Computed values

PET-MAD-S 1.6 (machine-learned potential) gives trigonal Ta2Nb3VN6 (space group #156) a lowest zone-center optical phonon frequency (negative if imaginary) of 79.19 1/cm.
GGA-PBE predicts that epsilon-iron monosilicide (under uniaxial strain of -4.5% in the [111] direction, other dimensions fixed) (remark: doubtful: the gap is so narrow that the bands may be crossed or inverted) has a computed lowest direct band-gap energy E_dir of 0.122 eV. In the lab, unstrained FeSi (cubic FeSi (B20), P213) shows a smallest direct gap of 0.07 eV (single crystal, 7 K, spectroscopic ellipsometry).
MACE-MPA-0 (machine-learned potential) gives tetragonal ZrZn2Ga (space group #123) a cell volume per atom of 16.8 A^3/atom.
PBE+U gives monoclinic Au3VO4 (space group #15) a maximum spin magnetic moment on a single atom of 0.000 Bohr magnetons.
SevenNet-0 (machine-learned potential) predicts that an ultrathin sheet of MnPTe3 has a formation enthalpy of -0.11 eV per atom.
GGA-PBE gives zinc-blende cadmium(II) sulfide (space group #216) a compression modulus of 54 GPa. In the lab, CdS (P63mc) shows a bulk modulus of 59 GPa.
GGA-PBEsol predicts that trigonal GeSi5 (space group #156) has a G_Hill of 60.42 GPa, an isotropic Young's modulus in the Voigt–Reuss–Hill (VRH) scheme of 148.0 GPa, an elastic stiffness c11 of 178.1 GPa, an elastic stiffness c12 of 50.39 GPa and an elastic stiffness c13 of 40.98 GPa.
GGA-PBE gives monoclinic Sc5GaN6 (space group #12) (remark: doubtful: the gap is so narrow that the bands may be inverted) a directionally averaged hole effective mass (harmonic mean) of 0.356 mₑ.
LAK gives a sheet of PbSnO2 (remark: doubtful) an electron affinity χ of 3.28 eV.
GGA-PBE gives trigonal GaScNAs (space group #156) a lowest zone-center optical phonon frequency (negative if imaginary) of 135.0 1/cm.
PBE+D3(BJ) gives InB3N4 (space group Imm2) a cell volume per atom of 11.5 A^3/atom.
GGA-PBEsol gives cubic BAs (space group F-43m) (+1.12% shear strain between [001] and [110]) a lowest zone-center optical phonon frequency (negative if imaginary) of 686.5 1/cm, a relative permittivity εr (electronic contribution, averaged over directions) of 9.879 and a directionally averaged long-wavelength refractive index of 3.143. In experiments on unstrained BAs (F-43m), the refractive index is 3.29 (at 657 nm, Fabry-Perot interference).
PET-OMAD-S (machine-learned potential) gives hexagonal TiTaSi2 (space group #187) (under +3.38% shear between [11-20] and [0001]) a strain energy Es of 8.104 meV atom⁻¹ and a shear stress of 5.074 GPa.
PBE+D3 predicts that MgS (space group P63mc) (-2.4% biaxial strain in the (0001) plane) has a strain energy Es of 8.599 meV atom⁻¹ and a half-trace of the in-plane stress tensor (compression negative) of -2.537 GPa.
GGA-PBE predicts that monoclinic ordered GaAs0.6Sb0.4 (space group #8) has an a-axis length of 13.92 angstrom, a b-axis lattice constant of 4.209 angstrom, a c of 10.30 angstrom, a density ρ of 5.163 g/cm^3, a mean NN distance of 2.536 angstrom and a conventional unit-cell parameter β of 119.5 °.
GW (G0W0 from PBE) predicts that LiCoOSe (space group R3m) (at 6 GPa) has a computed lowest direct band-gap energy E_dir of 0.961 eV.
GGA-PBEsol predicts that orthorhombic PdAl4 (space group #68) (remark: doubtful) has a DOS within ~0.2 eV of EF of 0.369 states/eV per atom.
PBE+D3 gives luzonite-type In0.75Ga0.25As (space group #215) (+3% biaxial strain parallel to (001), zero out-of-plane strain) a strain energy Es of 16.99 meV atom⁻¹ and a half-trace of the in-plane stress tensor (compression negative) of 3.150 GPa.
GGA-PBE predicts that orthorhombic ordered Hf0.5Ti0.5O2 (space group #31) (under 6 GPa) (remark: doubtful) has an average electron effective mass of 1.58 mₑ.
MACE-MPA-0 (machine-learned potential) gives cubic magnesium dioxide (MgO2) (space group #225) a formation enthalpy of -1.28 eV per atom. As measured, MgO2 (Pa-3) has a formation enthalpy of -148.9 kcal/mol (298 K).
HSE06@PBE predicts that rhombohedral Na2Li2OSe (space group #160) (under 3 GPa) has a computed VBM–CBM gap of 2.76 eV.
r²SCAN gives orthorhombic CsCu2Cl3 (space group #63) ((001) plane strained biaxially by +3%) an average electron effective mass of 0.44 mₑ.
GGA-PBEsol gives orthorhombic LaNiInGa (space group #65) a cell volume per atom of 21.1 A^3/atom.
GGA-PBEsol gives orthorhombic ordered In0.5Ga0.5TeH (space group #25) a density ρ of 6.468 g/cm^3, a mean NN distance of 2.265 angstrom, an a-axis length of 3.213 angstrom, a b-axis lattice constant of 4.220 angstrom, a c of 8.364 angstrom and an average nearest-neighbor distance at the 2-coordinate In site of 1.901 angstrom.
MACE-MPA-0 (machine-learned potential) predicts that tetragonal SnCdS2 (space group #123) has a cell volume per atom of 22.9 A^3/atom.
GGA-PBE gives antiperovskite Mn3ZnC (space group #221) (FM ordering) a computed VBM–CBM gap of 0.00 eV.
GGA-PBE gives rhombohedral Zn3Ga2O6 (space group #160) ((0001) plane strained biaxially by -1%) a computed VBM–CBM gap of 0.88 eV.
MACE-MPA-0 (machine-learned potential) predicts that rhombohedral HfNiSi4 (space group #166) has a formation enthalpy of -0.34 eV per atom.
AM05 gives monoclinic LiCoF4 (space group #14) (-3% uniaxial strain parallel to [100]) (remark: not the ground state) a maximum spin magnetic moment on a single atom of 3.063 Bohr magnetons, a strain energy Es of 1.839 meV atom⁻¹ and a uniaxial stress (tension positive) of -1.532 GPa. Experimentally, LiCoF4 (P21/c) has an ordered moment of 3.62 μB (for Co, at 2 K, by neutron diffraction, on a powder).
vdW-DF-cx gives trigonal ordered In0.5Ga0.5AlSe3 (space group #164) ((10-10) plane strained biaxially by +1.5%) a DOS within ~0.2 eV of EF of 0.369 states/eV per atom.
GGA-PBE gives SnWO5 (space group Pmn21) a cell volume per atom of 14.5 A^3/atom.
GGA-PBE gives LiLuO2 (space group I41/amd) a cell volume per atom of 12.2 A^3/atom.